Simulation summary

compound & space group & system & experiment & method & result \\
\hline
orthorhombic AIS & - & - & volume 24.22 Å³/atom (diffraction) & HSE06 & volume 24.8 Å3/atom \\
Mn$_3$Ni$_2$O$_8$ & P4$_3$2$_1$2, #96 & - & - & r²SCAN & volume 10.3 Å3/atom \\
NiCo$_3$Mn$_4$ & P4/mmm, #123 & - & - & r²SCAN & total magnetic moment per atom 0.35 μ_B/atom \\
CuFe$_3$Nb$_2$ & P6$_3$/mmc, #194 & - & - & r²SCAN & total magnetic moment per atom 0.00 μ_B/atom \\
Mn$_{11}$V$_3$Nb$_4$ & P-3m1, #164 & double counting: fixed, bands: r2scan, kelvin: 600 & - & r²SCAN+DMFT at 600 K with a fixed double counting, paramagnetic & DMFT bandgap E$_g$ in the PM phase 0.0 eV; largest long-time local moment (z component, paramagnetic DMFT) 0.87 μ_B; highest DMFT-calculated instantaneous local moment along the quantization axis 2.21 μ_B \\
high-temperature clinoenstatite (magnesium metasilicate) & C2/c, #15 & spin-unpolarized & MgSiO3 (bridgmanite, Pnma): shear modulus 184.2 GPa; MgSiO3 (phase not stated): Young's modulus 90 GPa (ceramic) & r²SCAN+U+rVV10 & modulus of rigidity 68.9 GPa; E 175 GPa \\
ZnInTe & P3m1 & - & - & r²SCAN+rVV10 & total magnetic moment per atom 0.00 μ_B/atom \\
PtLa$_2$As$_2$ & P6$_3$/mmc, #194 & - & - & r²SCAN & volume 25.4 Å3/atom \\